| Compound | Space group | System | measured | Functional | Remark | Result |
|---|---|---|---|---|---|---|
| indium sulfide InS | - | 2D form | - | PBE0@PBE | - | ionization potential 6.5 eV |
| Zr-Pt-Ni compound Zr2PtNi | Amm2 | (001) in-plane biaxial strain of +1.5%, no out-of-plane cell relaxation | - | DFT-PBEsol | - | mean distance to the nearest neighbour 2.719 Å; shortest distance from Ni to its first shell of neighbours 2.696 Å; longest distance from Ni to its first shell of neighbours 2.902 Å |
| CuPt-ordered Ga2AsSb | - | -3% [1-100] uniaxial strain, lateral dimensions fixed | - | MACE-MPA-0 (machine-learned potential) | - | energy relative to the unstrained cell 7.108 meV/atom; uniaxial stress, positive in tension -2.889 GPa |
| alpha-PbO | P4/nmm | - | volume = 19.83 Å³/atom (295 K, diffraction) | rev-vdW-DF2 | - | volume 20 Å³/atom |
| Pt-Cu compound PtCu3 | R-3m | - | - | WC | - | density of states within about 0.2 eV of the Fermi level 0.339 states/eV per atom; mean Fermi velocity 8.535 10⁵ m/s |
| tungsten molybdenum telluride W3MoTe8 | Pmm2 | under biaxial strain of +3% in the (010) plane | - | rev-vdW-DF2 | - | mean in-plane stress, positive in tension 4.141 GPa |
| iron nickel oxide Fe2Ni2O | Cmmm | - | - | DFT-PBEsol | - | lattice constant a 6.170 Å; lattice constant b 6.599 Å; lattice constant c 2.595 Å; density 7.703 g/cm³; mean distance to the nearest neighbour 1.966 Å; shortest distance from Ni to its first shell of neighbours 1.913 Å |
| Cs2NaVO4 | P21/m | - | volume = 20.14 Å³/atom (diffraction) | PBE+U | - | volume 20 Å³/atom |
| lead hafnium ruthenium oxide Pb2HfRuO6 | C2/m | - | - | HSEsol | - | largest spin moment on one atom 1.192 μB |
| Cu-Pb-Sn compound CuPb2Sn2 | Ccc2 | - | - | DFT (r2SCAN) | - | density 9.215 g/cm³; mean distance to the nearest neighbour 2.822 Å; lattice constant a 6.556 Å; lattice constant b 12.18 Å; lattice constant c 6.460 Å; mean distance from the Cu site to its 8 nearest neighbours 2.842 Å |
| HfGeTi2O8 | P422 | constrained to the HfZrTi2O8 lattice | - | DFT-PBEsol | - | mean distance to the nearest neighbour 1.935 Å; mean distance from the Ge site to its 8 nearest neighbours 2.143 Å |
| yttrium titanium niobium oxide YTi2NbO8 | I-4 | - | - | DFT (LDA) | - | computed band gap 2.5 eV |
| PbSiCSn | R3m | - | - | r2SCAN+rVV10 | - | formation energy 0.2 eV/atom |
| yttrium bismuth chromium oxide YBiCr2O6 | R3 | under biaxial strain of +3.6% in the (0001) plane | - | BLYP | - | magnetic moment 0.6 μB/atom |
| Ta2W2Se5Te3 | P3m1 | - | - | rev-vdW-DF2 | - | density of states within about 0.4 eV of the Fermi level 0.395 states/eV per atom |
| Cs2NaAuCl6 | I4/mmm | at 6 GPa | - | DFT-PBE | - | change in volume -21.91 % |
| L21 NbRu2Al | - | - | - | r2SCAN+SOC | - | density of states within about 0.2 eV of the Fermi level 0.039 states/eV per atom |
| Na2Ba2H3F3 | P-4m2 | under an applied pressure of 3 GPa | - | mBJ | - | computed smallest direct gap 5.330 eV |
| NaCl-type LiH | - | -1% [111] uniaxial strain | unstrained LiH (Fm-3m): highest zone-centre phonon = 592.4 cm⁻¹ | DFT-PBE | without LO-TO splitting | highest zone-center phonon 599 cm-1 |
| Cu | Fm-3m | - | - | WC+SOC | - | density of states within about 0.4 eV of the Fermi level 0.307 states/eV per atom |
| Ce-Mg compound CeMg | Pm-3m | +2.4% [001] uniaxial strain | - | PET-OMat-S (machine-learned potential) | without LO-TO splitting | highest zone-center phonon 216 cm-1 |
| B2 CoAl | Pm-3m | - | bulk modulus = 162 GPa | DFT-PBE | - | bulk modulus 179 GPa |
| Ru-Ni-Cu-Al compound Ru3NiCuAl3 | Amm2 | under biaxial strain of +1% in the (001) plane | - | DFT-PBE | - | lattice constant a 3.045 Å; lattice constant b 8.445 Å; lattice constant c 8.250 Å; density 7.927 g/cm³; mean distance to the nearest neighbour 2.552 Å; shortest distance from Ru to its first shell of neighbours 2.563 Å |
| cubic perovskite SrNbO3 | Pm-3m | -2.25% biaxial strain in the (110) plane | unstrained SrNbO3 (Pnma): volume = 13.07 Å³/atom (diffraction) | DFT (LDA) | - | volume 12 Å³/atom |
| phenacite-type Ge3N4 | - | -0.75% [1-100] uniaxial strain | - | PET-OMat-S+D3(BJ) (machine-learned potential) | - | energy relative to the unstrained cell 0.450 meV/atom; uniaxial stress, positive in tension -1.552 GPa |
| Hf5C4N | R-3m | - | - | MACE-MPA-0 (machine-learned potential) | - | elastic constant C44 197.7 GPa; Poisson's ratio (Hill average) 0.215; longitudinal speed of sound in a polycrystal 6.498 km/s; transverse speed of sound in a polycrystal 3.916 km/s; elastic Debye temperature 557.4 K |
| In2CTe | R3m | under biaxial strain of -2% in the (0001) plane | - | DFT-PBE | - | lattice constant a 3.932 Å; lattice constant c 22.33 Å; density 6.151 g/cm³; mean distance to the nearest neighbour 2.380 Å; shortest distance from In to its first shell of neighbours 2.200 Å; longest distance from In to its first shell of neighbours 2.299 Å |
| monoclinic GaAlO3 | C2/m | +1.6% uniaxial strain along [100] | - | DFT-PBEsol | - | longest distance from O to its first shell of neighbours 2.061 Å; mean transverse strain -0.454 % |
| RbGeBr2I | P4/mmm | - | - | PBE+SOC | without LO-TO splitting | highest zone-center phonon 71 cm-1 |
| Ga4SeS3 | P3m1 | under biaxial strain of -2.4% in the (0001) plane | - | GW (G0W0@PBE) | - | computed band gap 2.4 eV |
| WSbO4 | I41/a | - | - | DFT-PBEsol | - | density 8.067 g/cm³; mean distance to the nearest neighbour 1.940 Å; lattice constant a 5.234 Å; lattice constant c 11.11 Å; mean distance from the Sb site to its 8 nearest neighbours 2.395 Å |
| hafnium scandium nitride HfSc3N4 | Pm-3m | - | - | DFT-PBE | without LO-TO splitting | highest zone-center phonon 525 cm-1 |